DFT results

crystal & space group & system & method & remark & result & experiment \\
\hline
ordered Ta0.8Nb0.2C & R-3m & +3% biaxial strain parallel to (0001), zero out-of-plane strain & DFT-LDA & - & average nearest-neighbor distance 2.253 Å; shortest C nearest-neighbour distance 2.245 Å; maximum first-shell bond length around carbon 2.268 Å & - \\
Mg2Cd2Se3Te & P3m1 & - & PET-MAD-S 1.6 (machine-learned potential) & - & formation energy per atom -1.0 eV/atom & - \\
2H-GaCuO2 & - & +0.8% isotropic strain within the (0001) plane & MACE-MPA-0+D3(BJ) (machine-learned potential) & - & volume per atom 11 A^3/atom & unstrained GaCuO2 (R-3m): volume 11.32 Å³/atom (diffraction) \\
Ca3AsCl3 & Pm-3m & - & GW (G0W0@PBEsol) & - & calculated Eg (direct) 3.312 eV & - \\
Si2CO6 & C222 & - & GGA-PBE & doubtful: it includes the strain energy of another functional's geometry & formation energy per atom -2.0 eV/atom & - \\
In3GaSc2N6 & Cm & -3% isotropic strain within the (100) plane & PET-OMat-S+D3(BJ) (machine-learned potential) & - & volume per atom 12 A^3/atom & - \\
rock-salt AlN & - & - & PET-OMAD-S (machine-learned potential) & - & modulus of rigidity (Hill average) 222.2 GPa; E_Hill 515.1 GPa; c11 441.1 GPa; c12 157.6 GPa; c44 300.2 GPa; Poisson's ratio from the Hill-averaged bulk and shear moduli 0.159 & AlN (P63mc): shear modulus 130 GPa; AlN (hexagonal, P63mc): Young's modulus 350 GPa (ceramic); AlN (wurtzite, P63mc): Poisson's ratio 0.23 (ceramic) \\
wurtzite InN & - & -0.75% isotropic strain within the (11-20) plane & PW91 & - & volume per atom 16 A^3/atom & unstrained InN (P63mc): volume 15.39 Å³/atom (diffraction) \\
ordered Mg0.125Cd0.25Zn0.625S & P3m1 & - & GGA-PBE & - & mass density 3.947 g cm⁻³; average nearest-neighbor distance 2.390 Å; lattice parameter a 3.943 Å; lattice parameter c 26.01 Å; average distance from the S site to its 4 nearest neighbors 2.425 Å & - \\
wurtzite ZnO & P6_3mc & - & HSEsol & - & calculated band gap 2.3 eV & band gap 3.37 eV (300 K) \\
α-Fe & - & - & DFT-LDA & - & magnetic moment 2.2 μ_B/atom & saturation moment per atom 2.219 μB (0 K) \\
SnRuSr2O6 & I4/m & -1.6% strain applied along the [001] axis & GGA-PBE & - & volume per atom 13 A^3/atom & - \\
Pt3RhO8 & P2/m & - & GGA-PBE & - & average distance from the Pt site to its 6 nearest neighbors 2.024 Å & - \\
ZrPbO3 & P4mm & +3.6% isotropic strain within the (100) plane & rVV10 & - & volume per atom 16 A^3/atom & unstrained ZrPbO3 (Pbam): volume 14.27 Å³/atom (100 K, diffraction) \\
BiCoZr & F-43m & +0.75% strain applied along the [110] axis & PET-OMAD-S (machine-learned potential) & - & total energy per atom referenced to zero strain 0.556 meV/atom; uniaxial tensile stress (negative in compression) 1.185 GPa & - \\
GeSi2C2Sn & Imm2 & +1% uniaxial strain along [010] & MACE-MPA-0 (machine-learned potential) & - & total energy per atom referenced to zero strain 0.526 meV/atom; uniaxial tensile stress (negative in compression) 1.100 GPa & - \\
GeSi2O6 & C222 & -0.5% strain applied along the [100] axis & GGA-PBEsol & doubtful & hole effective mass (harmonic mean over directions) 2.837 m_0 & - \\
Cu2AgPt & R-3m & +1.6% strain applied along the [0001] axis & GGA-PBE & - & DOS near EF (about ±0.2 eV) 0.371 states/eV per atom; uniaxial tensile stress (negative in compression) 2.838 GPa & - \\
ordered Cd0.5Hg0.5BrI & P-4m2 & - & PET-OMAD-S+D3(BJ) (machine-learned potential) & - & formation energy per atom -0.7 eV/atom & - \\
ordered Mg0.2Zn0.8O & Cm & -2.4% isotropic strain within the (100) plane & MACE-MPA-0 (machine-learned potential) & - & total energy per atom referenced to zero strain 8.452 meV/atom; average in-plane normal stress (+ tensile, − compressive) -4.511 GPa & - \\
MoTaSe4 & - & 2D form & r²SCAN & - & vacuum work function 5.6 eV & - \\
Si2C3 & Imma & - & GGA-PBEsol & - & volume per atom 9 A^3/atom & - \\
WZrAs2O2 & Cm & - & r²SCAN & doubtful: it includes the strain energy of another functional's geometry & formation energy per atom -1.3 eV/atom & - \\
Zn4SSe2Te & Amm2 & - & PET-OMAD-S (machine-learned potential) & - & volume per atom 23 A^3/atom & - \\